Calculated properties

Task: estimate the LDA result for cubic CHf₄N₃ (Pm3̄m).
Answer: volume 11 Å³/atom

Q: What does PET-OMat-S (machine-learned potential) give for tetragonal AgInY (I4mm)?
A: The volume is 24 Å³/atom.

Q: What does PBE give for tetragonal O₄TiW (I4̄m2)?
A: The volume is 11 Å³/atom.

Task: estimate the r2SCAN+rVV10 result for SrSi2-type BaSi₂.
Answer: volume 25 Å³/atom
When BaSi2 (P-3m1) is measured, the volume is 25.20 Å³/atom (diffraction).